DFT results

## fcc Fe in Fm-3m
EAM (force field) results
remark: not the ground state
Hill-averaged shear modulus G_H: 28.67 GPa
isotropic Young's modulus in the Voigt–Reuss–Hill (VRH) scheme: 78.58 GPa
elastic stiffness c11: 105.6 GPa
elastic stiffness c12: 98.76 GPa
elastic stiffness c44: 80.00 GPa
Hill-averaged Poisson ratio: 0.370
measured: Young's modulus 120 GPa (austenite (fcc), 1185 K, dynamic technique), C11 154 GPa (γ (fcc), single crystal, 1428 K, adiabatic, approximate), C12 122 GPa (fcc, 1428 K), C44 77 GPa (fcc, 1428 K); Fe (Im-3m): shear modulus 81.4 GPa (polycrystal, 293 K, soft), Poisson's ratio 0.29 (polycrystal, 295 K)

## tetragonal Ba2SrHf3O9 (barium strontium hafnium oxide) in P4/mmm
DFT (PBE) results
Hill-averaged shear modulus G_H: 97.35 GPa
isotropic Young's modulus in the Voigt–Reuss–Hill (VRH) scheme: 241.8 GPa
elastic stiffness c11: 314.7 GPa
elastic stiffness c12: 77.82 GPa
elastic stiffness c13: 76.48 GPa

## hexagonal diamond Si in P6_3/mmc
CHGNet 0.3.0 (machine-learned potential) results
Hill-averaged shear modulus G_H: 46.85 GPa
isotropic Young's modulus in the Voigt–Reuss–Hill (VRH) scheme: 118.6 GPa
elastic stiffness c11: 144.4 GPa
elastic stiffness c12: 58.73 GPa
elastic stiffness c13: 47.59 GPa
elastic stiffness c33: 162.8 GPa
measured: Si (Fd-3m): shear modulus 68.9 GPa, Young's modulus 169 GPa (along cantilever length)

## Sc5AlN6 in C2/m
DFT (PBEsol) results
Hill-averaged shear modulus G_H: 160.5 GPa
isotropic Young's modulus in the Voigt–Reuss–Hill (VRH) scheme: 386.4 GPa
Hill-averaged Poisson ratio: 0.203
v_L (polycrystal): 9.966 km s⁻¹
polycrystalline shear wave velocity: 6.082 km s⁻¹
Debye temperature (elastic): 907.3 K

## trigonal InAl2N3 (indium aluminum nitride) in P3m1, lattice parameters set to GaAl2N3 values
MACE-MPA-0 (machine-learned potential) results
Hill-averaged shear modulus G_H: 65.67 GPa
isotropic Young's modulus in the Voigt–Reuss–Hill (VRH) scheme: 181.0 GPa
elastic stiffness c11: 357.1 GPa
elastic stiffness c12: 193.2 GPa
elastic stiffness c13: 163.3 GPa
elastic stiffness c33: 491.4 GPa

## Mg3HgS4 in P3m1
PET-OMat-S (machine-learned potential) results
Hill-averaged shear modulus G_H: 18.31 GPa
isotropic Young's modulus in the Voigt–Reuss–Hill (VRH) scheme: 49.31 GPa
elastic stiffness c11: 79.74 GPa
elastic stiffness c12: 45.30 GPa
elastic stiffness c13: 38.15 GPa
elastic stiffness c33: 80.39 GPa

## trigonal Nb-Mo-Al compound NbMoAl10 in P312
PET-OMat-S (machine-learned potential) results
Hill-averaged shear modulus G_H: 90.23 GPa
isotropic Young's modulus in the Voigt–Reuss–Hill (VRH) scheme: 212.8 GPa
elastic stiffness c11: 211.7 GPa
elastic stiffness c12: 47.41 GPa
elastic stiffness c13: 62.42 GPa
elastic stiffness c33: 228.5 GPa

## trigonal CdHgZnTe3 (cadmium mercury zinc telluride) in P3m1
MACE-MPA-0 (machine-learned potential) results
Hill-averaged shear modulus G_H: 14.29 GPa
isotropic Young's modulus in the Voigt–Reuss–Hill (VRH) scheme: 37.97 GPa
elastic stiffness c11: 60.05 GPa
elastic stiffness c12: 27.29 GPa
elastic stiffness c13: 22.50 GPa
elastic stiffness c33: 67.49 GPa

## trigonal Tl4HfSnF12 (thallium hafnium tin fluoride) in P-3m1
MACE-MPA-0 (machine-learned potential) results
Hill-averaged shear modulus G_H: 9.55 GPa
isotropic Young's modulus in the Voigt–Reuss–Hill (VRH) scheme: 25.33 GPa
elastic stiffness c11: 39.67 GPa
elastic stiffness c12: 22.37 GPa
elastic stiffness c13: 15.52 GPa
elastic stiffness c33: 34.69 GPa

## monoclinic MgTiSe3 (magnesium titanium selenide) in Cm
MACE-MPA-0 (machine-learned potential) results
Hill-averaged shear modulus G_H: 17.61 GPa
isotropic Young's modulus in the Voigt–Reuss–Hill (VRH) scheme: 44.24 GPa
Hill-averaged Poisson ratio: 0.256
v_L (polycrystal): 3.466 km s⁻¹
polycrystalline shear wave velocity: 1.985 km s⁻¹
Debye temperature (elastic): 231.0 K

## trigonal TiMoC (titanium molybdenum carbide) in P3m1
MACE-MPA-0 (machine-learned potential) results
Hill-averaged shear modulus G_H: 79.62 GPa
isotropic Young's modulus in the Voigt–Reuss–Hill (VRH) scheme: 217.4 GPa
elastic stiffness c11: 456.6 GPa
elastic stiffness c12: 189.3 GPa
elastic stiffness c13: 168.7 GPa
elastic stiffness c33: 455.8 GPa

## ReO3-type WO3
DFT (PBE) results
Hill-averaged shear modulus G_H: 126.5 GPa
isotropic Young's modulus in the Voigt–Reuss–Hill (VRH) scheme: 323.6 GPa
Hill-averaged Poisson ratio: 0.279
v_L (polycrystal): 7.752 km s⁻¹
polycrystalline shear wave velocity: 4.291 km s⁻¹

## cubic TiO2 (titanium oxide) in Pa-3, lattice parameters set to SnO2 values
DFT (PBEsol) results
Hill-averaged shear modulus G_H: 58.01 GPa
isotropic Young's modulus in the Voigt–Reuss–Hill (VRH) scheme: 149.9 GPa
elastic stiffness c11: 204.5 GPa
elastic stiffness c12: 77.82 GPa
elastic stiffness c44: 54.70 GPa
measured: unstrained TiO2 (phase not stated): shear modulus 111 GPa, Young's modulus 284.2 GPa (ceramic, pore-free)

## 4H-Ge
DFT (PBEsol) results
Hill-averaged shear modulus G_H: 44.50 GPa
isotropic Young's modulus in the Voigt–Reuss–Hill (VRH) scheme: 108.3 GPa
elastic stiffness c11: 127.9 GPa
elastic stiffness c12: 35.01 GPa
elastic stiffness c13: 27.39 GPa
elastic stiffness c33: 138.9 GPa
measured: Ge (Fd-3m): Young's modulus 132 GPa; Ge (diamond cubic, Fd-3m): shear modulus 52 GPa (300 K, square root of c44(c11-c12)/2 from single-crystal constants)

## rutile NiF2 in P42/mnm
PET-OMat-S (machine-learned potential) results
Hill-averaged shear modulus G_H: 45.59 GPa
isotropic Young's modulus in the Voigt–Reuss–Hill (VRH) scheme: 120.1 GPa
Hill-averaged Poisson ratio: 0.317
v_L (polycrystal): 6.045 km s⁻¹
polycrystalline shear wave velocity: 3.131 km s⁻¹
Debye temperature (elastic): 462.2 K
measured: shear modulus 45.9 GPa (rutile, 300 K, Hill average from single-crystal elastic constants, ultrasonic pulse), Poisson's ratio 0.331 (rutile, 300 K, Hill average from single-crystal elastic constants, ultrasonic pulse), longitudinal speed of sound 6.147 km/s (rutile, 300 K, isotropic Hill average from single-crystal elastic constants, ultrasonic pulse), transverse speed of sound 3.088 km/s (rutile, 300 K, isotropic Hill average from single-crystal elastic constants, ultrasonic pulse), Debye temperature 461.9 K (rutile, 300 K, from elastic constants, from Hill average sound velocities at room temperature, ultrasonic pulse)

## rhombohedral Al2 As4 Bi1 Ga3 in R3m
DFT (PBE) results
remark: doubtful
Hill-averaged shear modulus G_H: 34.26 GPa
isotropic Young's modulus in the Voigt–Reuss–Hill (VRH) scheme: 85.37 GPa
elastic stiffness c11: 108.5 GPa
elastic stiffness c12: 33.10 GPa
elastic stiffness c13: 26.34 GPa
elastic stiffness c33: 115.4 GPa

## tausonite (SrTiO3)
rigid-ion Morse (force field) results
Hill-averaged shear modulus G_H: 96.33 GPa
isotropic Young's modulus in the Voigt–Reuss–Hill (VRH) scheme: 242.8 GPa
elastic stiffness c11: 255.1 GPa
elastic stiffness c12: 125.9 GPa
elastic stiffness c44: 125.9 GPa
Hill-averaged Poisson ratio: 0.261
measured: shear modulus 116.78 GPa (perovskite, 298 K, Hill average of single-crystal elastic constants, ultrasonic pulse), Young's modulus 285 GPa, C11 316 GPa (cubic, single crystal, 298 K, adiabatic), C12 103 GPa (cubic perovskite), C44 127 GPa (cubic), Poisson's ratio 0.24

## rhombohedral ordered Sn0.5Ge0.5S in R3m
PET-OMAD-S (machine-learned potential) results
Hill-averaged shear modulus G_H: 20.73 GPa
isotropic Young's modulus in the Voigt–Reuss–Hill (VRH) scheme: 54.59 GPa
elastic stiffness c11: 97.60 GPa
elastic stiffness c12: 30.09 GPa
elastic stiffness c13: 34.50 GPa
elastic stiffness c33: 62.31 GPa

## trigonal Mg3 S2 Se1 in P3m1, P = 3 GPa
DFT (PBEsol) results
Hill-averaged shear modulus G_H: 14.95 GPa
isotropic Young's modulus in the Voigt–Reuss–Hill (VRH) scheme: 41.71 GPa
elastic stiffness c11: 93.29 GPa
elastic stiffness c12: 55.92 GPa
elastic stiffness c13: 50.08 GPa

## NaCl-type MnTe, lattice parameters set to CrTe values
PET-OMat-S (machine-learned potential) results
Hill-averaged shear modulus G_H: 22.40 GPa
isotropic Young's modulus in the Voigt–Reuss–Hill (VRH) scheme: 59.74 GPa
elastic stiffness c11: 115.2 GPa
elastic stiffness c12: 32.13 GPa
elastic stiffness c44: 14.42 GPa
Hill-averaged Poisson ratio: 0.334
measured: MnTe (F-43m): Young's modulus 34 GPa (film, nanoindentation on the)

## tetragonal K3Cd2Cl7 (potassium cadmium chloride) in I4/mmm
PET-OMat-S (machine-learned potential) results
Hill-averaged shear modulus G_H: 9.14 GPa
isotropic Young's modulus in the Voigt–Reuss–Hill (VRH) scheme: 24.23 GPa
elastic stiffness c11: 43.58 GPa
elastic stiffness c12: 11.31 GPa
elastic stiffness c13: 14.47 GPa
elastic stiffness c33: 40.17 GPa

## orthorhombic ordered In0.2Ga0.8Sb in Imm2
SevenNet-l3i5 (machine-learned potential) results
Hill-averaged shear modulus G_H: 16.33 GPa
isotropic Young's modulus in the Voigt–Reuss–Hill (VRH) scheme: 40.70 GPa

## LiAg2 in P2/m
SevenNet-l3i5 (machine-learned potential) results
Hill-averaged shear modulus G_H: 16.75 GPa
isotropic Young's modulus in the Voigt–Reuss–Hill (VRH) scheme: 45.75 GPa

## orthorhombic Fe-Pt-Co-Ni compound FePtCoNi in Pmmm
SevenNet-0 (machine-learned potential) results
Hill-averaged shear modulus G_H: 42.75 GPa
isotropic Young's modulus in the Voigt–Reuss–Hill (VRH) scheme: 113.6 GPa
Hill-averaged Poisson ratio: 0.329
v_L (polycrystal): 3.682 km s⁻¹
polycrystalline shear wave velocity: 1.861 km s⁻¹
Debye temperature (elastic): 268.4 K

## rhombohedral Hg7 S4 Se3 in R3m
PET-MAD-S 1.6+D3(BJ) (machine-learned potential) results
Hill-averaged shear modulus G_H: 12.16 GPa
isotropic Young's modulus in the Voigt–Reuss–Hill (VRH) scheme: 33.87 GPa
elastic stiffness c11: 69.53 GPa
elastic stiffness c12: 46.94 GPa
elastic stiffness c13: 39.53 GPa
elastic stiffness c33: 81.44 GPa

## fcc Ti
EAM (force field) results
Hill-averaged shear modulus G_H: 34.02 GPa
isotropic Young's modulus in the Voigt–Reuss–Hill (VRH) scheme: 91.51 GPa
elastic stiffness c11: 119.9 GPa
elastic stiffness c12: 87.80 GPa
elastic stiffness c44: 55.97 GPa
measured: Ti (hcp, P63/mmc): Young's modulus 117 GPa; Ti (hexagonal, P63/mmc): shear modulus 44 GPa

## zinc-blende GaSb in F-43m
DFT (PBE) results
Hill-averaged shear modulus G_H: 28.22 GPa
isotropic Young's modulus in the Voigt–Reuss–Hill (VRH) scheme: 69.97 GPa
elastic stiffness c11: 71.66 GPa
elastic stiffness c12: 31.34 GPa
elastic stiffness c44: 35.36 GPa
Hill-averaged Poisson ratio: 0.240
measured: shear modulus 34.2 GPa (isotropic average of measured elastic constants), Young's modulus 76 GPa (sphalerite), C11 88.87 GPa (single crystal, 293 K, ultrasonic), C12 40.37 GPa, C44 43.3 GPa (cubic, 298 K), Poisson's ratio 0.248 (isotropic average of measured elastic constants)

## orthorhombic ordered Ta0.5Nb0.5P in Imm2
DFT (PBE) results
Hill-averaged shear modulus G_H: 113.8 GPa
isotropic Young's modulus in the Voigt–Reuss–Hill (VRH) scheme: 286.2 GPa
Hill-averaged Poisson ratio: 0.258
v_L (polycrystal): 6.311 km s⁻¹
polycrystalline shear wave velocity: 3.605 km s⁻¹
Debye temperature (elastic): 474.0 K

## orthorhombic ordered Si0.1Ge0.9 in Imm2
PET-OMat-S (machine-learned potential) results
Hill-averaged shear modulus G_H: 44.31 GPa
isotropic Young's modulus in the Voigt–Reuss–Hill (VRH) scheme: 106.0 GPa

## tetragonal ordered Sc0.75In0.125Al0.125N in P-42m
PET-OMAD-S (machine-learned potential) results
Hill-averaged shear modulus G_H: 47.28 GPa
isotropic Young's modulus in the Voigt–Reuss–Hill (VRH) scheme: 128.0 GPa
elastic stiffness c11: 186.2 GPa
elastic stiffness c12: 123.5 GPa
elastic stiffness c13: 127.6 GPa
elastic stiffness c33: 181.8 GPa

## cubic BaSnO3 in Pm-3m, started as Pm-3m
DFT (PBE) results
remark: doubtful
Hill-averaged shear modulus G_H: 86.28 GPa
isotropic Young's modulus in the Voigt–Reuss–Hill (VRH) scheme: 208.5 GPa
elastic stiffness c11: 226.0 GPa
elastic stiffness c12: 65.69 GPa
elastic stiffness c44: 90.63 GPa
Hill-averaged Poisson ratio: 0.208
measured: shear modulus 99.9 GPa (cubic, ceramic), Young's modulus 244 GPa (ceramic, 298 K, 95% dense), Poisson's ratio 0.221 (polycrystal, 95% dense, ultrasonic pulse-echo)

## trigonal Al1 H1 Si1 Sr1 in P3m1
PET-OMAD-S (machine-learned potential) results
Hill-averaged shear modulus G_H: 40.45 GPa
isotropic Young's modulus in the Voigt–Reuss–Hill (VRH) scheme: 96.40 GPa
elastic stiffness c11: 137.6 GPa
elastic stiffness c12: 41.11 GPa
elastic stiffness c13: 24.47 GPa
elastic stiffness c33: 59.20 GPa